Experiment gives unstrained BN (F-43m) an electronic permittivity of 4.5. PBE+D3(BJ) predicts that w-BN (#186) (+1% uniaxial strain along [0001]) has a lowest Γ-point phonon frequency excluding acoustic modes (imaginary reported as negative) of 471.9 cm⁻¹ and a mean high-frequency relative permittivity of 4.624.

r2SCAN predicts that Pb2Ge5Si5 (#156) has an a-axis lattice constant of 4.088 Å, a c lattice constant of 20.10 Å, a mass per unit volume of 5.239 g/cm³, an average nearest-neighbor distance ⟨dNN⟩ of 2.433 Å, a shortest center-to-vertex distance in the Si coordination polyhedron of 2.390 Å and a first-shell Si bond distance (max.) of 2.582 Å.

PBE gives ScGaO3 (#155) (on the lattice of InGaO3) a calculated bandgap energy of 3.38 eV.

WC predicts that Ba3Ti2SnO9 (#65) has a direction-averaged hole mass mh (harmonic mean) of 1.194 mₑ.

PBEsol predicts that Cu6Al5 (#15) has a formation energy from the elements of -0.12 eV per atom.

AM05 gives Co2NBr (#156) a near-Fermi-level density of states (DOS, window half-width ≈ 0.2 eV) of 1.069 states/eV per atom, a ⟨vF⟩ of 1.656 10⁵ m/s, a DOS spin polarization near EF of -19.20 % and a max. atomic spin moment ms of 1.433 Bohr magnetons.

PBE gives Ba2TiMnO6 (P4/mmm) (remark: not the ground state) a near-Fermi-level density of states (DOS, window half-width ≈ 0.2 eV) of 0.104 states/eV per atom, a DOS spin polarization near EF of 93.49 % and a max. atomic spin moment ms of 2.729 Bohr magnetons.

PBE+D3(BJ) gives Hg2PBr (#166) an atomic volume of 23.9 Å^3/atom.

Stillinger-Weber (force field) predicts that Hg3SeTe2 (#156) (-2.4% uniaxial strain along [0001]) has an atomic volume of 31.5 Å^3/atom.

PBE gives ZrTi3Si4 (#25) (remark: doubtful: it includes the strain energy of another functional's geometry) a formation energy from the elements of -0.52 eV per atom.

PBEsol predicts that Fe2BiAsO6 (#146) (+3% biaxial strain in the (0001) plane) (remark: doubtful) has an E(ε) − E(0) of 16.70 meV per atom.

As measured, SrCoO3 (Pm-3m) has a saturation moment per atom of 0.5 μB (cubic perovskite). LDA+U gives cubic perovskite SrCoO3 a net magnetization of 0.58 μB/atom.

PBEsol predicts that a 2D sheet of NbSSe (on the lattice of MoSSe) has a near-Fermi-level density of states (DOS, window half-width ≈ 0.2 eV) of 0.933 states/eV per atom.

PBE+D3(BJ) gives SnCdTe2 (#160) an a-axis lattice constant of 4.414 Å, a c lattice constant of 24.81 Å, a mass per unit volume of 5.788 g/cm³, an average nearest-neighbor distance ⟨dNN⟩ of 2.841 Å, a shortest center-to-vertex distance in the Sn coordination polyhedron of 2.864 Å and a first-shell Sn bond distance (max.) of 2.962 Å.

r2SCAN+D3(BJ) gives a 2D sheet of AsSbSTe2 (+1.6% biaxial strain in its plane) a calculated direct gap Eg,dir of 1.022 eV.

PBE gives LiBaB3S6 (#9) (+1% biaxial strain in the (001) plane) a first-shell B bond distance (max.) of 1.837 Å and an ε⊥ (normal to the (001) plane) of -1.233 %.

HSE06 predicts that B4NPAs2 (#25) (at 1.5 GPa) has a calculated bandgap energy of 0.00 eV.

WC predicts that Fe8Co7Ni (#123) (+1% biaxial strain in the (001) plane) has a net magnetization of 2.24 μB/atom.

PET-OMat-S (machine-learned potential) predicts that NbW (Pm-3m) has a relative energy E_rel (reference: Cmmm ordering) of 12.64 meV per atom.

MS2 predicts that SnGe6C (#156) (+1% uniaxial strain along [0001]) has a near-Fermi-level density of states (DOS, window half-width ≈ 0.2 eV) of 0.050 states/eV per atom.

PBE predicts that Ba2ZrTiO6 (#123) (-1.5% biaxial strain in the (001) plane) has a calculated direct gap Eg,dir of 2.314 eV.

r2SCAN+D3(BJ) gives a 2D sheet of Ga4SeS3 a CBM effective mass of 0.24 mₑ.

r2SCAN predicts that RbAlF4 (#127) has a formation energy from the elements of -3.68 eV per atom.

SevenNet-l3i5 (machine-learned potential) predicts that AsTe (Fm-3m) (+1% biaxial strain in the (001) plane, other dimensions held) has an E(ε) − E(0) of 2.718 meV per atom and a ⟨σ∥⟩ (tension positive) of 1.636 GPa.